Simulation summary

[DFT-PBEsol] Si3Ge2Sn (Imm2), +1.2% biaxial strain in the (001) plane: atomic volume = 23 A^3/atom
[PBE+D3] ordered GaAs₀.₅Sb₀.₅ (P3m1): calculated E_gap = 0.0 eV; vs measured: GaAs0.5Sb0.5 (alloy, F-43m): band gap = 0.81 eV
[DFT-PBE] CdSiN2 (R3m), at 4 GPa: volume change = -2.780 %
[PBE+D4] MgZn₂O₃ (P3̄m1), pressurized to 12 GPa: low-frequency dielectric constant = 16
[DFT-PBEsol] LiPbAs (P4₂/mmc): DOS within ~0.2 eV of EF = 0.226 states/eV per atom, G_VRH = 8.25 GPa, Young's modulus (Voigt–Reuss–Hill average) = 23.01 GPa, C11 = 66.03 GPa, C12 = 24.63 GPa, C13 = 26.66 GPa
[DFT-PBEsol] zinc-blende GaAs (F-43m), -2% biaxial strain in the (001) plane: atomic volume = 23 A^3/atom; vs measured: unstrained GaAs (F-43m): volume = 22.59 Å³/atom (diffraction)
[DFT-PBE] LaIn₂Sn (P4/mmm), biaxially strained by +0.5% in the (110) plane: (110) out-of-plane strain = -0.394 %
[DFT (LDA)] MnCoAgSn (F4̄3m), +1.6% strain applied along the [111] axis: cell parameter a = 6.152 Å, density = 9.714 g/cm^3, mean nearest-neighbor separation = 2.642 Å, shortest center-to-vertex distance in the Mn coordination polyhedron = 2.624 Å, longest Mn–neighbour distance in the first coordination sphere = 2.786 Å, mean transverse normal strain = -0.611 %
[MACE-MPA-0 (machine-learned potential)] TiGeO₄ (Pnc2): atomic volume = 10 A^3/atom
[DFT-PBEsol] CaMn₂PAs (P3m1), pressurized to 2 GPa: DOS within ~0.2 eV of EF = 0.627 states/eV per atom, maximum atom-resolved spin moment = 2.889 μ_B
[PET-MAD-S 1.6 (machine-learned potential)] CsAuLiCl₃ (Ama2) (remark: without LO-TO splitting): highest phonon wavenumber at q = 0 (without LO–TO splitting) = 463 1/cm
[HSE06@PBE] 2H-SnS₂, biaxially strained by -0.5% in the (0001) plane: calculated minimum vertical band gap = 2.688 eV; vs measured: unstrained SnS2 (CdI2 type, P-3m1): smallest direct gap = 2.88 eV (single crystal, forbidden direct transitions, optical absorption)